Simulation summary

Crystal & Space group & Theory & B_0 [GPa] & measured \\
\hline
Y2Co3Si6 & P-3m1 & r2SCAN meta-GGA & 144 & - \\
orthorhombic Zr3AuGa & #26 & r2SCAN meta-GGA & 122 & - \\
double perovskite Ba2MgWO6 & #225 & r2SCAN meta-GGA & 135 & bulk modulus 137 GPa (powder, high-pressure equation of state) \\
tetragonal Gd4Bi2O9 & #87 & r2SCAN meta-GGA & 84 & - \\
orthorhombic RuZnSn & #63 & r2SCAN meta-GGA & 150 & - \\
NaSb2Te4 & R-3m & r2SCAN+rVV10 & 32 & - \\
InAlGe2Se2 & R3m & r2SCAN+rVV10 & 37 & - \\
Ba3RuO5 & P4/mmm & r2SCAN meta-GGA & 108 & - \\
rhombohedral In3Se2 & #166 & r2SCAN+rVV10 & 41 & - \\
orthorhombic K2Co3Ga13 & #51 & r2SCAN+rVV10 & 54 & - \\
tetragonal RbBaTa2Nb3O9 & #99 & r2SCAN meta-GGA & 199 & - \\
orthorhombic InHf2S4 & #63 & r2SCAN meta-GGA & 70 & - \\